Within PBEsol, Ga$_5$PAs$_2$Sb$_2$ in I$\bar{4}$m2, No. 119 is found to have a VRH shear modulus G of 37.78 GPa, an E$_{VRH}$ of 94.42 GPa, an elastic tensor component C$_{11}$ of 119.9 GPa, an elastic tensor component C$_{12}$ of 23.84 GPa, an elastic tensor component C$_{13}$ of 44.78 GPa and an elastic tensor component C$_{33}$ of 98.63 GPa.
Within HSE06, Nb3Ru in Pm-3n is found to have a density of states N(E) averaged over approximately E$_F$ ± 0.2 eV of 0.556 states/eV per atom.
TiNbSn$_2$As$_2$ (titanium niobium tin arsenide) in P4mm, No. 99 (+4.5% biaxial strain in (001), no Poisson relaxation) was studied in LAK, where its density of states N(E) averaged over approximately E$_F$ ± 0.2 eV equals 0.374 states/eV per atom.
Within PBEsol, EuHCl in P4/nmm (-0.5% uniaxial strain along [110]) is found to have a maximum atom-resolved spin moment of 6.634 μ_B, a strain energy per atom of 0.138 meV atom⁻¹ and a uniaxial stress (tension positive) of -0.408 GPa.
TiNbW2Al12 in Pmmm was studied in r2SCAN, where its atomic volume equals 15.2 Å^3/atom.
Within PBEsol, Mg$_6$SnO$_8$ (magnesium tin oxide) in Fm$\bar{3}$m, No. 225 (+0.75% isotropic strain within the (001) plane) is found to have a strain energy per atom of 0.768 meV atom⁻¹ and an average in-plane stress (tensile positive) of 1.796 GPa.
NbIrGa$_5$ intermetallic in P4/mmm, No. 123 (at 15 GPa) was studied in HSE12s, where its density of states N(E) averaged over approximately E$_F$ ± 0.2 eV equals 0.308 states/eV per atom.
Within rev-vdW-DF2, Ti3ReSe8 in P-3m1 is found to have a net magnetic moment μ of 0.06 μ_B/atom.
AgCu$_2$AsSe$_4$ in I$\bar{4}$2m, No. 121 (at the lattice parameters of AgCu$_2$SbSe$_4$) was studied in SevenNet-l3i5 (machine-learned potential), where its VRH shear modulus G equals 12.35 GPa, its E$_{VRH}$ equals 33.74 GPa, its elastic tensor component C$_{11}$ equals 55.00 GPa, its elastic tensor component C$_{12}$ equals 37.77 GPa, its elastic tensor component C$_{13}$ equals 35.33 GPa and its elastic tensor component C$_{33}$ equals 52.79 GPa.
Ta$_5$WMo$_4$ intermetallic in P4/mmm, No. 123 was studied in MACE-MPA-0 (machine-learned potential), where its lowest zone-center optical phonon frequency (negative if imaginary) equals 40.04 cm-1.
TiFe$_3$Al$_2$ intermetallic in P4/mmm, No. 123 (-2.4% isotropic strain within the (001) plane) was studied in MS2, where its density of states N(E) averaged over approximately E$_F$ ± 0.2 eV equals 0.519 states/eV per atom, its spin polarization P close to the Fermi level equals -15.29 %, its maximum atom-resolved spin moment equals 0.971 μ_B, its strain energy per atom equals -11.81 meV atom⁻¹ and its average in-plane stress (tensile positive) equals -4.509 GPa.
Within HSE06, NaCdCl3 in R-3 (on the lattice of NaCdBr3) is found to have a CBM effective mass of 0.42 mₑ.
Ti$_5$Te$_4$ (titanium telluride) in I4/m, No. 87 ([110] axis strained by -3%, remaining dimensions unchanged) was studied in PBEsol, where its density of states N(E) averaged over approximately E$_F$ ± 0.2 eV equals 0.699 states/eV per atom, its strain energy per atom equals 9.383 meV atom⁻¹ and its uniaxial stress (tension positive) equals -4.823 GPa.
Cu$_7$Cd intermetallic in Fm$\bar{3}$m, No. 225 was studied in r²SCAN+SOC, where its atomic volume equals 12.5 Å^3/atom.
GaBi intermetallic in I4/m, No. 87 (at 2 GPa) was studied in PET-OMat-S (machine-learned potential), where its atomic volume equals 26.0 Å^3/atom.
Within vdW-DF-C09, CoNiSi in Pnma (at 20 GPa) is found to have a density of states N(E) averaged over approximately E$_F$ ± 0.4 eV of 0.718 states/eV per atom.
Within r2SCAN, Ag3Ru4 in R-3m is found to have an a of 2.745 Å, a lattice parameter c of 48.82 Å, a density of 11.38 g/cc, an average nearest-neighbor distance ⟨d$_{NN}$⟩ of 2.629 Å, a smallest first-neighbour distance of ruthenium of 2.542 Å and a longest Ru bond length in the first coordination shell of 2.921 Å.
Cr$_3$WB$_4$ (chromium tungsten boride) in Pc, No. 7 (+1.2% isotropic strain within the (001) plane) was studied in PBEsol, where its density of states N(E) averaged over approximately E$_F$ ± 0.4 eV equals 0.597 states/eV per atom, its strain energy per atom equals 5.037 meV atom⁻¹ and its average in-plane stress (tensile positive) equals 7.680 GPa.
C$_3$H$_{10}$Cl$_2$N$_2$O$_4$ in P$\bar{1}$, No. 2 was studied in rVV10, where its orientationally averaged effective hole mass (harmonic average) equals 3.441 mₑ.
Within SevenNet-l3i5 (machine-learned potential), Cs2La2TeSe3 in P3m1 is found to have a bulk modulus B$_0$ of 26 GPa.
Within PBEsol, vacancy-ordered double perovskite Cs$_2$SnCl$_6$ is found to have an a of 10.33 Å, a density of 3.603 g/cc and an average nearest-neighbor distance ⟨d$_{NN}$⟩ of 2.716 Å. When it is measured, a = 10.35 Å (K2PtCl6 type).
Within GW (G₀W₀@PBEsol), Ga2TeSe in P63mc is found to have a calculated band-gap energy of 1.05 eV. Experimentally, GaTe0.5Se0.5 (alloy, monoclinic, C2/m) has a band gap of 1.8 eV (nanostructure, photoluminescence).
Within TPSSh, MgGaAlSe$_2$TeS in P1, No. 1 is found to have a calculated direct band gap of 2.741 eV.
CoIr$_2$Ni$_3$GeSi$_5$ in Pmm2, No. 25 was studied in PBEsol, where its net magnetic moment μ equals 0.04 μ_B/atom.